Relaxed structures from a DFT study of GaAs (F-43m) with Pb on 1.56% of the Ga sites (3.4×10²⁰ cm⁻³); periodic array of neutral dopants, at the undoped r2SCAN lattice

They can include metastable forms, forms that only their symmetry keeps from distorting, and reference structures, such as a clean host or a free molecule. Many lattices were held, and may come from another functional.

A doped cell (64 As, 63 Ga and 1 Pb atoms), relaxed in r2SCAN on the undoped crystal's lattice:
128
Lattice="0 11.336 11.336 11.336 0 11.336 11.336 11.336 0" pbc="T T T"
Pb 0 0 0
Ga 5.668 5.668 0
As 4.269 4.269 1.422
As 7.067 7.067 1.422
As 1.565 1.565 1.565
As 9.771 9.771 1.565
Ga 5.672 2.835 2.835
Ga 2.835 5.672 2.835
Ga 8.501 5.664 2.835
Ga 5.664 8.501 2.835
As 4.269 1.422 4.269
As 1.422 4.269 4.269
As 7.085 4.251 4.251
As 4.251 7.085 4.251
As 9.914 7.067 4.269
As 7.067 9.914 4.269
As 12.753 9.919 4.255
As 9.919 12.753 4.255
Ga 5.668 0 5.668
Ga 2.835 2.835 5.672
Ga 8.501 2.835 5.664
Ga 0 5.668 5.668
Ga 5.668 5.668 5.668
Ga 11.336 5.668 5.668
Ga 2.835 8.501 5.664
Ga 8.501 8.501 5.672
Ga 14.172 8.5 5.671
Ga 5.668 11.336 5.668
Ga 11.336 11.336 5.673
Ga 8.5 14.172 5.671
As 7.067 1.422 7.067
As 4.251 4.251 7.085
As 9.914 4.269 7.067
As 1.422 7.067 7.067
As 7.085 7.085 7.085
As 12.753 7.085 7.085
As 4.269 9.914 7.067
As 9.919 9.919 7.086
As 15.587 9.918 7.085
As 7.085 12.753 7.085
As 12.753 12.753 7.086
As 9.918 15.587 7.085
Ga 5.664 2.835 8.501
Ga 2.835 5.664 8.501
Ga 8.501 5.672 8.501
Ga 14.172 5.671 8.5
Ga 5.672 8.501 8.501
Ga 11.337 8.502 8.502
Ga 17 8.5 8.5
Ga 8.502 11.337 8.502
Ga 14.17 11.335 8.502
Ga 5.671 14.172 8.5
Ga 11.335 14.17 8.502
Ga 8.5 17 8.5
As 9.771 1.565 9.771
As 1.565 9.771 9.771
As 7.067 4.269 9.914
As 12.753 4.255 9.919
As 4.269 7.067 9.914
As 9.919 7.086 9.919
As 15.587 7.085 9.918
As 7.086 9.919 9.919
As 12.753 9.919 9.919
As 18.417 9.919 9.919
As 4.255 12.753 9.919
As 9.919 12.753 9.919
As 15.586 12.753 9.919
As 7.085 15.587 9.918
As 12.753 15.586 9.919
As 9.919 18.417 9.919
Ga 5.668 5.668 11.336
Ga 11.336 5.673 11.336
Ga 8.502 8.502 11.337
Ga 14.17 8.502 11.335
Ga 5.673 11.336 11.336
Ga 11.336 11.336 11.336
Ga 16.999 11.336 11.336
Ga 8.502 14.17 11.335
Ga 14.17 14.17 11.337
Ga 19.797 14.211 11.344
Ga 11.336 16.999 11.336
Ga 14.211 19.797 11.344
As 9.919 4.255 12.753
As 7.085 7.085 12.753
As 12.753 7.086 12.753
As 4.255 9.919 12.753
As 9.919 9.919 12.753
As 15.586 9.919 12.753
As 7.086 12.753 12.753
As 12.753 12.753 12.753
As 18.417 12.753 12.753
As 9.919 15.586 12.753
As 15.587 15.587 12.753
As 12.753 18.417 12.753
Ga 8.5 5.671 14.172
Ga 5.671 8.5 14.172
Ga 11.335 8.502 14.17
Ga 8.502 11.335 14.17
Ga 14.17 11.337 14.17
Ga 19.797 11.344 14.211
Ga 11.337 14.17 14.17
Ga 17 14.172 14.172
Ga 22.664 14.211 14.211
Ga 14.172 17 14.172
Ga 11.344 19.797 14.211
Ga 14.211 22.664 14.211
As 9.918 7.085 15.587
As 7.085 9.918 15.587
As 12.753 9.919 15.586
As 9.919 12.753 15.586
As 15.587 12.753 15.587
As 12.753 15.587 15.587
As 18.421 15.587 15.587
As 15.587 18.421 15.587
Ga 8.5 8.5 17
Ga 11.336 11.336 16.999
Ga 14.172 14.172 17
Ga 17.004 17.004 17.004
As 9.919 9.919 18.417
As 12.753 12.753 18.417
As 15.587 15.587 18.421
As 18.421 18.421 18.421
Ga 14.211 11.344 19.797
Ga 11.344 14.211 19.797
Ga 22.664 19.797 19.797
Ga 19.797 22.664 19.797
Ga 14.211 14.211 22.664
Ga 19.797 19.797 22.664
